1. intermetallic TaCo3 (space group I4/mmm): r2SCAN compression modulus 268 GPa
2. NOBr (space group Pnma): SevenNet-0+D3(BJ) (machine-learned potential) (remark: doubtful: it relaxed to a cell whose proportions differ from the given one's by over 8%) Hill shear modulus 4.35 GPa, E_VRH 12.01 GPa, Voigt-Reuss-Hill Poisson ratio ν_VRH 0.380
3. wurtzite MgS, started as wurtzite: PBEsol mean atomic volume 23 A^3/atom; vs experimental value: MgS (Fm-3m): volume 17.61 Å³/atom (diffraction)
4. sodium iridium sulfide (Na4IrS4) (space group C2/m): optB88-vdW (remark: not the ground state) net magnetic moment μ 0.3 μB/atom
5. CdSnGePAs (space group P1): r²SCAN+rVV10 mean atomic volume 24 A^3/atom
6. In3PtAu2 (space group P4/mmm): OFR2 E_f -0.2 eV/atom
7. Y2Co4Si3P (space group P4mm), spins ferromagnetic: r2SCAN net magnetic moment μ 0.1 μB/atom
8. chromium gallium nitride (Cr2GaN) (space group R3m), spins ferromagnetic: WC DOS within ~0.4 eV of EF 1.069 states/eV per atom, largest local spin magnetic moment μ_spin 0.000 Bohr magnetons; vs experimental value: Cr2GaN (P63/mmc): ordered moment 1.56 μB (for Cr, 6 K, neutron powder diffraction)
9. RbInAsH (space group P63mc): LDA mean atomic volume 25 A^3/atom
10. zirconium aluminum nitride (Zr3AlN) (space group Cmcm), -0.8% biaxial strain in the (010) plane: r2SCAN mean atomic volume 17 A^3/atom
11. cobalt nitride (CoN) (space group F-43m), +2% biaxial strain in the (110) plane, other dimensions held: BLYP DOS within ~0.2 eV of EF 0.819 states/eV per atom, average Fermi velocity 4.520 10⁵ m/s, strain energy 11.44 meV atom⁻¹, half-trace of the in-plane stress tensor (compression negative) 8.827 GPa
12. epsilon-Ti2N: mBEEF E_f -1.4 eV/atom; vs experimental value: formation enthalpy -397.4 kJ/mol (handbook value quoted as experimental)
13. potassium aluminum selenide (KAlSe2) (space group I-42d): MN15 calculated direct gap Eg,dir 4.936 eV
14. YScO3 (space group Pmn21): PBEsol hole effective mass (harmonic mean over directions) 2.557 m_0
15. rhombohedral BiFeO3: r²SCAN+rVV10 largest local spin magnetic moment μ_spin 3.881 Bohr magnetons; vs experimental value: ordered moment 3.75 μB (R3c, for Fe)
16. intermetallic Pt4CoRhCu8 (space group P2/m): MACE-MPA-0 (machine-learned potential) Hill shear modulus 68.77 GPa, E_VRH 183.1 GPa, Voigt-Reuss-Hill Poisson ratio ν_VRH 0.331, isotropic aggregate VP 4.611 km s⁻¹, transverse elastic wave velocity in the polycrystal 2.315 km s⁻¹, θD^el 325.4 K
17. PrRhNiGeSb (space group P4/nmm): PET-OMat-S (machine-learned potential) mean atomic volume 19 A^3/atom
18. Sn4SSeTe2 (space group C2/m): AM05 E_f -0.4 eV/atom
19. ordered Ti3Te0.5S0.5 (space group Amm2), Amm2 order with 0% unlike pairs: HSE06 DOS within ~0.4 eV of EF 0.545 states/eV per atom
20. calcium magnesium nitride (Ca6Mg2N) (space group Fm-3m): LDA DOS within ~0.2 eV of EF 0.872 states/eV per atom
21. titanium tin platinum selenide (TiSnPtSe6) (space group R3), at 1 GPa: r²SCAN+D3(BJ) mean atomic volume 23 A^3/atom
22. Cu2ZnGeS4 (space group Ama2): PET-OMat-S (machine-learned potential) compression modulus 74 GPa
23. In3Al4P4Bi3 (space group R3m), on the lattice of In3Al4P4Sb3: PBEsol DOS within ~0.4 eV of EF 0.248 states/eV per atom
24. UO2Br (space group Cmcm), +2.4% uniaxial strain along [100], other dimensions held: HSE06+D3(BJ) largest local spin magnetic moment μ_spin 0.864 Bohr magnetons, strain energy 14.04 meV atom⁻¹, uniaxial tensile stress (negative in compression) 9.058 GPa
25. iron cobalt copper boride (Fe4CoCu3B4) (space group Amm2): PBEsol mean atomic volume 9 A^3/atom
26. intermetallic Co2Cu2Ni3 (space group Cm): PBEsol mean atomic volume 11 A^3/atom
27. intermetallic Ni2Co5Cu (space group Cmmm): PBEsol mean atomic volume 10 A^3/atom
28. intermetallic Co5Pt2Ni (space group R3m): r2SCAN mean atomic volume 12 A^3/atom
29. strontium copper fluoride (SrCu6F8) (space group R-3): PBEsol effective mass of electrons 1.09 m_0
30. intermetallic Ti5Ga6 (space group Cmmm): r2SCAN mean atomic volume 16 A^3/atom
31. intermetallic CrIr2 (space group Cmcm): MS1 calculated band gap 0.0 eV
32. cesium bismuth telluride (CsBi4Te6) (space group C2/m): PBEsol calculated direct gap Eg,dir 0.389 eV; vs experimental value: band gap 0.1 eV (approximate value)